| Compound | Space group | System | Method | Result | expt. |
|---|---|---|---|---|---|
| InSnO2 | R-3m | - | SevenNet-0 (machine-learned potential) | lowest optical phonon at the zone centre (negative if imaginary) 28.31 cm⁻¹ | - |
| orthorhombic Ge4SiSn | Imm2 | 4.5 GPa | DFT-LDA | theoretical band gap 0.2 eV | - |
| tetragonal GePtSrZn2 | I4mm | cell parameters taken from SrMg2PtGe | r²SCAN | resistivity from phonons at 300 K (in the basal plane) 41.48 μΩ cm; resistivity from phonons at 300 K (along c) 19.95 μΩ cm; electron-phonon coupling constant λ 0.600; electrons' mean free path at 300 K 5.742 nm | - |
| orthorhombic As5Ga6InSb2 | Imm2 | - | HSEsol | theoretical band gap 0.6 eV | - |
| orthorhombic O2Se | Pmc21 | - | HSE06+D3 | theoretical band gap 5.2 eV | - |
| cubic In2LiRh | Fm-3m | - | GGA-PBEsol | density of states within about 0.2 eV of the Fermi level 0.367 states/eV per atom; mean Fermi velocity 9.065 10⁵ m/s; shear modulus (Hill average) 42.32 GPa; Young's modulus (Hill average) 111.9 GPa; elastic constant C11 129.7 GPa; elastic constant C12 92.23 GPa | - |
| tetragonal Ag2CdI4 | I-42m | biaxial ε_∥ = -1.2%, (100) plane | GFN1-xTB (tight binding) | energy relative to the unstrained cell 0.527 meV/atom; mean in-plane stress, positive in tension -0.190 GPa | - |
| tetragonal Hf3N4Ta | P4/mmm | - | r²SCAN | formation energy -1.6 eV per atom | - |
| orthorhombic Na2P2Si | Ibam | - | MACE-MPA-0 (machine-learned potential) | lowest optical phonon at the zone centre (negative if imaginary) 46.67 cm⁻¹ | - |
| BeHg3Te4 | I-42m | - | HSE12 | theoretical smallest direct gap 1.036 eV | - |
| tetragonal PdTa | P4/mmm | - | MS2 | theoretical band gap 0.0 eV | - |
| tetragonal Cl4K2Pd | P4/mmm | - | HSE | theoretical band gap 3.2 eV | optical gap 1.83 eV (single crystal, 8 K, optical absorption) |